vdW-DF-C09 gives Sr2IrO2S2 (No. 44) a magnetic moment of 0.00 μB/atom.

DFT-PBE gives intermetallic Eu2GaAl3 (No. 166) ((0001)-plane biaxial strain: -2.25%, cell clamped out of plane) a magnetic moment of 2.32 μB/atom.

r²SCAN+rVV10 predicts that erbium thallium telluride (ErTlTe2) (No. 166) has a magnetic moment of 0.73 μB/atom.

LDA (VWN)+U predicts that MnZnCl2Br2 (No. 12) has a magnetic moment of 0.83 μB/atom.

DFT-PBEsol gives intermetallic Co2PtAl4 (No. 8) (fixed Co2NiAl4 cell) a magnetic moment of 0.04 μB/atom.

MS2 gives hexagonal BaVSe3 (ferromagnetic) a magnetic moment of 0.21 μB/atom.

DFT (LDA) predicts that L10 NiFe has a magnetic moment of 1.45 μB/atom. In experiments on Fe0.5Ni0.5 (alloy, Fm-3m), the saturation moment per atom is 1.69 μB (experimental value quoted from Swartzendruber et al.).

DFT (LDA) predicts that cobalt metal (No. 229) has a magnetic moment of 1.65 μB/atom. Experiment gives it a saturation moment per atom of 1.41 μB (bcc).

DFT-PBEsol predicts that intermetallic EuAu2Sn (No. 225) ((110) biaxial strain, ε = +2.4%) has a magnetic moment of 1.70 μB/atom.

DFT-PBEsol gives lanthanum vanadium trioxide (No. 167) a magnetic moment of 0.40 μB/atom.

DFT-PBEsol gives intermetallic RuCoNi (No. 107) a magnetic moment of 0.49 μB/atom.

DFT (LDA) gives Ti2Si3C3Sn2 (P3m1) a magnetic moment of 0.06 μB/atom.

LAK gives cobalt nickel titanium oxide (CoNiTi2O6) (No. 146) a magnetic moment of 0.50 μB/atom.

DFT-r2SCAN gives indium ruthenium iron oxide (In2RuFeO6) (No. 146) (fixed Bi2RuFeO6 cell) (remark: doubtful) a magnetic moment of 0.29 μB/atom.

DFT-PBEsol predicts that NbV3O8 (Cm) (spins alternating (010) planes) has a magnetic moment of 0.00 μB/atom.

DFT-r2SCAN predicts that intermetallic NiMn (No. 123) (ε_[001] = -0.75%, uniaxial) has a magnetic moment of 0.00 μB/atom.

rev-vdW-DF2 gives tin rhenium selenide (SnReSe4) (No. 10) (under 1 GPa) a magnetic moment of 0.00 μB/atom.

PW91 predicts that intermetallic NiFe2Co (No. 139) has a magnetic moment of 1.75 μB/atom.

DFT-PBEsol predicts that FeSb2 (Pnnm) has a magnetic moment of 0.31 μB/atom.

PBE+U predicts that niobium vanadium oxide (NbV2O6) (No. 164) has a magnetic moment of 0.33 μB/atom.

PBE+D3(BJ) gives TiVS4 (P-3m1) (-2.4% biaxial strain in the (0001) plane) a magnetic moment of 0.07 μB/atom.

WC predicts that intermetallic Fe2Ni (No. 139) (initial space group Fmmm, No. 69) has a magnetic moment of 1.87 μB/atom.

DFT-HSE06 gives manganese zinc telluride (Mn3ZnTe4) (No. 215) a magnetic moment of 1.88 μB/atom.

WC predicts that strontium lead ruthenium oxide (SrPbRu2O6) (No. 121) ((110) biaxial strain, ε = +1%) has a magnetic moment of 0.30 μB/atom.